{"formula": "CoPd", "sg": "Pmmn, No. 59", "case": "+1.5% biaxial strain in the (010) plane", "xc": "MEAM (force field)", "remark": "doubtful: it relaxed to a cell whose proportions differ from the given one's by over 8%", "volume [Å³/atom]": 13.3}
{"formula": "TaNbO5", "sg": "Pmm2, No. 25", "case": "+2% biaxial strain in the (001) plane", "xc": "PBE", "volume [Å³/atom]": 13.0}
{"formula": "In", "sg": "Im-3m, No. 229", "xc": "PET-OMat-S (machine-learned potential)", "volume [Å³/atom]": 27.7, "measured": "In (I4/mmm): volume 26.02 Å³/atom (diffraction)"}
{"formula": "SnCdF4", "sg": "R-3m, No. 166", "xc": "PBE", "volume [Å³/atom]": 15.3}
{"formula": "diamond (C)", "xc": "r²SCAN+rVV10", "volume [Å³/atom]": 5.6, "measured": "volume 5.67 Å³/atom (293 K, diffraction)"}
{"formula": "KZnP", "sg": "P63/mmc, No. 194", "case": "+2% biaxial strain in the (0001) plane", "xc": "PBE", "volume [Å³/atom]": 25.5, "measured": "unstrained KZnP (P63/mmc): volume 24.48 Å³/atom (diffraction)"}
{"formula": "Ta6NbC7", "sg": "R-3m", "case": "at 12 GPa", "xc": "MACE-MPA-0 (machine-learned potential)", "volume [Å³/atom]": 10.9}
{"formula": "GaScO3", "sg": "R32, No. 155", "xc": "r2SCAN", "volume [Å³/atom]": 10.8}
{"formula": "Sr2MgB2Se6", "sg": "C2/m, No. 12", "xc": "SevenNet-l3i5 (machine-learned potential)", "volume [Å³/atom]": 25.4}
{"formula": "LiDyPd4", "sg": "F-43m, No. 216", "case": "-1.5% biaxial strain in the (001) plane", "xc": "PBEsol", "volume [Å³/atom]": 16.9}
{"formula": "YBO3", "sg": "R-3c, No. 167", "xc": "SevenNet-0 (machine-learned potential)", "volume [Å³/atom]": 8.7, "measured": "YBO3 (Cmcm): volume 10.89 Å³/atom (diffraction)"}
{"formula": "MgZn3Cd2O6", "sg": "Cm, No. 8", "case": "-2% biaxial strain in the (100) plane", "xc": "PW91", "volume [Å³/atom]": 13.5}
{"formula": "Y2Se3", "sg": "Pnma, No. 62", "case": "+1% biaxial strain in the (001) plane", "xc": "rev-vdW-DF2", "volume [Å³/atom]": 24.5}
{"formula": "B20 RuSi", "xc": "PET-OMat-S (machine-learned potential)", "volume [Å³/atom]": 13.3}
{"formula": "Y4Sb2Te3", "sg": "P-43m, No. 215", "case": "at 2 GPa", "xc": "PET-OMat-S (machine-learned potential)", "volume [Å³/atom]": 38.5}
{"formula": "HoFeAl", "sg": "Amm2, No. 38", "xc": "PBE", "volume [Å³/atom]": 17.8}
{"formula": "ZnBi2GeO6", "sg": "R3", "xc": "PBE", "volume [Å³/atom]": 13.1}
{"formula": "CdSnPbBr6", "sg": "P312, No. 149", "case": "at 8 GPa", "xc": "PBEsol", "volume [Å³/atom]": 27.2}
{"formula": "ScB4N5", "sg": "R3m, No. 160", "xc": "GFN1-xTB (tight binding)", "volume [Å³/atom]": 6.8}
{"formula": "B2 LuAu", "sg": "Pm-3m", "xc": "AM05", "volume [Å³/atom]": 21.0, "measured": "volume 21.35 Å³/atom (diffraction)"}
{"formula": "Hg5S3Se2", "sg": "R3m", "xc": "PBEsol", "volume [Å³/atom]": 26.8}
{"formula": "ScPb2BiO6", "sg": "P4/mmm, No. 123", "xc": "RPBE", "volume [Å³/atom]": 15.6}
{"formula": "ZrSi5C6", "sg": "P31m", "xc": "PBE", "volume [Å³/atom]": 11.3}
{"formula": "Li2AgF3", "sg": "C2/m, No. 12", "xc": "SevenNet-0+D3(BJ) (machine-learned potential)", "volume [Å³/atom]": 10.7}